* AuRaSeF in P4/nmm, no. 129: DFT-PBEsol cell volume per atom 22.5 Å³/atom
* CuTi2Ge in P4/mmm, no. 123: DFT-HSE06 N(E) within ~0.2 eV of EF 0.675 states/eV per atom, mean Fermi velocity ⟨vF⟩ 3.375 10⁵ m/s
* YMg2Si2 in P4/mmm, no. 123: DFT (LDA) cell volume per atom 19.3 Å³/atom
* germanium disulphide in I-42d, no. 122, (110)-plane biaxial strain: +2.4%: rev-vdW-DF2 (remark: doubtful: it relaxed to a cell whose proportions differ from the given one's by over 8%) cell volume per atom 24.1 Å³/atom [observed: unstrained GeS2 (I-42d): volume 22.88 Å³/atom (diffraction)]
* Pb2Sn2SeS2Te in Pmmm: DFT-PBEsol E_f -0.42 eV per atom
* Au4Cd2Sn3BiSb2 in I-42m: DFT (LDA) (remark: doubtful) N(E) within ~0.4 eV of EF 0.362 states/eV per atom
* K2CsCl3 in P-3m1, no. 164: PET-MAD-S 1.6+D3(BJ) (machine-learned potential) wavenumber of the lowest-lying optical phonon at the Brillouin zone centre (negative if imaginary) 58.79 1/cm
* NaLiTa2S4 in P-3m1, -1.5% biaxial strain in the (0001) plane: mBEEF total energy per atom referenced to zero strain 4.516 meV atom⁻¹, average in-plane stress (tensile positive) -3.820 GPa
* Li2HfCl6 in R-3: r²SCAN+D3(BJ)-ATM cell volume per atom 22.5 Å³/atom
* YCsS2 in R-3m, no. 166: BLYP calculated electronic band gap 2.30 eV
* ordered SnSe0.75S0.25 in Cm, no. 8: r²SCAN+rVV10 highest phonon frequency at q = 0 for the cell used in the calculation 232.2 1/cm, mixing energy relative to SnS and SnSe in the P21/m structure 2.55 meV atom⁻¹
* SnTi3 in Pm-3n, no. 223: mBEEF calculated electronic band gap 0.00 eV
* niobium monoarsenide in I41md, no. 109, (100)-plane biaxial strain: +1.2%: DFT-HSE06 cell volume per atom 17.5 Å³/atom [observed: unstrained NbAs (I41md): volume 17.39 Å³/atom (diffraction)]
* AlNaPoTe in Ima2, no. 46: DFT-HSE06 (remark: doubtful: it includes the strain energy of another functional's geometry) mixing energy relative to NaAlPo2 and NaAlTe2 in the I4/mcm structure 2.732 meV atom⁻¹
* Al2CaSe4 in Cccm, no. 66: DFT (LDA) (remark: doubtful: it includes the strain energy of another functional's geometry) E_f -1.22 eV per atom
* Rh2RuScB in P4/mmm, no. 123: LDA+SOC (remark: doubtful: it includes the strain energy of another functional's geometry) E_f -0.58 eV per atom